Formula, Space group, experimental value, Functional, Remark, Mean atomic volume [Å³/atom]
orthorhombic Ni2CuAl, Pmmm, -, PBEsol, -, 11.2
orthorhombic Y3IrO7, C2221, -, PBEsol, not the ground state, 12.8
tetragonal KAgC2, P4/mmm, -, PET-OMat-S (machine-learned potential), -, 25.2
monoclinic Ta5Pt, C2/m, -, EAM (force field), -, 17.8
hexagonal Pd2Si, -, volume = 13.94 Å³/atom (diffraction), r2SCAN, -, 14.1
orthorhombic Li4Ba2As3P, Amm2, -, PBEsol, -, 21.1
Ti3VMo4Pd4, I4mm, -, r2SCAN-L, -, 15.4
monoclinic V3TeSe5, Cm, -, r2SCAN+D3(BJ), -, 20.3
monoclinic LiCu2TaSe2S2, P2, -, HSE06, -, 24.6
trigonal InAl3N2P2, P3m1, -, PET-MAD-S 1.6 (machine-learned potential), -, 15.9
Ag3NbSe3Te, R3m, -, MACE-MPA-0 (machine-learned potential), -, 31.5
rhombohedral KIrS2, R-3m, -, r2SCAN+D3(BJ), -, 19.6
InSbTe2, R3m, -, PBEsol, -, 31.2
Cu2HgSiS4, I-42m, -, r2SCAN, -, 19.2
orthorhombic Y3Pt2Si3, Cmcm, -, PBEsol, -, 19.0
trigonal Hf2S, P-3m1, -, N12, -, 18.5
monoclinic Pt3Ge, C2/m, -, PBEsol, -, 15.1
orthorhombic InAl2NP2, Imm2, -, HSE06, -, 18.2
rhombohedral BaSrTi2O6, R3m, -, rigid-ion Morse (force field), doubtful, 12.5
Cu2CdTiSe2Te2, Fmm2, -, r2SCAN, -, 26.0
monoclinic BaW2O6, C2/m, -, r2SCAN, -, 15.2
monoclinic Na4Cd4P2BiSb, Pm, -, PET-OMat-S (machine-learned potential), -, 26.1
monoclinic Ga6AlInAs6Sb2, Pm, -, PBEsol, -, 24.8
orthorhombic As2Se3, Pnma, As2Se3 (P21/c): volume = 25.62 Å³/atom (diffraction), HSE06, -, 26.8